First-principles data

formula; symmetry; system; observed; theory; remark; result
Hf4ZrC5; R-3m; V_Hf× (site 1 of 2), 30-site supercell; -; GGA-PBEsol; -; "average displacement of first-nearest-neighbor atoms away from the defect site 0.110 angstrom; maximum host-atom displacement 0.112 angstrom"
clinopyroxene MgGeO3; C2/c; (001) face, 7.6 Å thick film; bulk MgGeO3 (Pbca): optical gap 5.68 eV (polycrystal, 295 K, diffuse reflectance); HSE06@PBE; -; calculated band-gap energy 3.68 eV
CuSiO3; Pmma; 2D sheet, 1L nanosheet; -; SevenNet-l3i5 (machine-learned potential); "not the ground state; doubtful: it includes the strain energy of another functional's geometry"; heat of formation -1.78 eV atom⁻¹
Ag2ClBr; R-3m; Ag_i×, 28-atom supercell under -1.5% (0001) biaxial strain ({111} of the parent cubic lattice); -; GGA-PBE; -; maximum host-atom displacement 1.357 angstrom
orthorhombic SiP; -; 2D sheet, 1L nanosheet; -; PBEsol+D3; -; ionization potential (IP) 5.78 eV
Al5GaN6; P31m; -; -; GGA-PBEsol; without LO-TO splitting; highest-frequency Γ mode without LO–TO splitting 723 cm-1
MnSe; Fm-3m; (001) surface, 12.8 Å film; -; r²SCAN; -; work function φ 3.91 eV
PtSn4; Ccce; -; volume 23.39 Å³/atom (diffraction); PET-OMAD-S (machine-learned potential); -; volume per atom 23.4 Å³ per atom
rhombohedral Sb; R-3m; (0001) face, 18.4 Å thick film; Sb (rhombohedral, R-3m): work function 4.6 eV; GGA-PBEsol; doubtful: the k-mesh, or the interpolation on it, may be too coarse; work function φ 4.30 eV
Si5C3Ge2; C2; -; -; PET-MAD-S 1.6 (machine-learned potential); -; softest optical mode frequency at q = 0 (negative if unstable) 182.4 cm-1
Sr3CaHg2Sn2; P-4m2; -; -; GGA-PBE; -; heat of formation -0.66 eV atom⁻¹
zircon LuVO4; -; Vac_V×, relative to the pure elements, supercell of 36 atoms; -; r²SCAN; -; energy of formation 17.36 eV